Calculations on FeGaTeO$_6$ (P-31c) with r²SCAN+U yield a V$_{zz}$(Fe) of -0.55 ×10²¹ V/m², a η$_Q$(Fe) of 0.00, a V$_{zz}$(Ga) of 2.26 ×10²¹ V/m², a η$_Q$(Ga) of 0.00, a modulus of the gallium nuclear quadrupole coupling e²Qq/h of 9.34 MHz and a highest zero-field quadrupole resonance frequency of the Ga nuclei of 4.67 MHz.

Calculations on Li3CuI4 (I-42m) with r²SCAN+rVV10 yield a V$_{zz}$(Cu) of 0.024 ×10²¹ V/m², a η$_Q$(Cu) of 0.00, a modulus of the copper nuclear quadrupole coupling e²Qq/h of 0.129 MHz, a highest zero-field quadrupole resonance frequency of the Cu nuclei of 0.064 MHz, a V$_{zz}$(I) of 13.1 ×10²¹ V/m² and a η$_Q$(I) of 0.07.

Calculations on RhPt8Ga6 (R-3) with r2SCAN yield a width of the hyperbolic frequency range of 0.00 eV and an average interband dielectric loss factor ε″ over the 800–2500 nm band of 33.

With r2SCAN, we obtain for the V-Mo compound V$_2$Mo$_5$ (C2/m) a σ$_{abs}$/V for a small spherical nanoparticle in water at λ = 400–700 nm of 9.9 μm²/μm³ and a σ$_{abs}$/V for a small spherical nanoparticle in water at λ = 700–1350 nm of 3.8 μm²/μm³.

With r²SCAN+U, we obtain for CuCdF4 (I4/mcm) a V$_{zz}$(F) of 7.31 ×10²¹ V/m² and a η$_Q$(F) of 0.92.

With r2SCAN, we obtain for TiWCo6 (Cmmm) an average Bader charge of Ti of 1.40 e, an average Bader charge of W of 0.72 e and an average Bader charge of Co of -0.35 e.

Calculations on Tl2AgAl3F12 (R-3m) with r2SCAN yield a V/N of 13.9 Å^3/atom.

With r2SCAN, we obtain for SrPtO3 (Cmcm) an E(VB) − E(VB−1) of 0.30 eV.

With r2SCAN, we obtain for the Mg-Rh-Cu compound Mg$_3$RhCu$_2$ (P-3m1) a reflectivity at 450 nm of 64 %, a reflectivity at 550 nm of 65 %, a reflectivity at 633 nm of 58 % and a reflectivity at 650 nm of 60 %.

With HSE06, we obtain for Ni$_7$(TeO$_3$)$_6$Cl$_2$ (R-3) a calculated min. direct gap of 4.42 eV and a calculated E$_g$^SOC of 4.30 eV.

With r2SCAN, we obtain for BaIr2Al3 (Cmcm) a calculated E$_g$^SOC of 0.00 eV.

With r2SCAN, we obtain for ZrIrGe (zirconium iridium germanide) (P-62m) (remark: metallic, and in good metals electrons carry most of the heat) a K/G of 2.02, a longitudinal elastic wave velocity (v$_l$) of 5.40 km/s, a transverse sound velocity of 2.95 km/s, a v$_m$ of 3.29 km/s, a θ$_{Debye}$ of 383 K and an amorphous limit of the lattice thermal conductivity of 0.96 W/m·K. In the lab, ZrIrGe (Pnma) shows a Debye temperature of 374 K (polycrystal, calorimetric, T^3 term of low-temperature specific heat).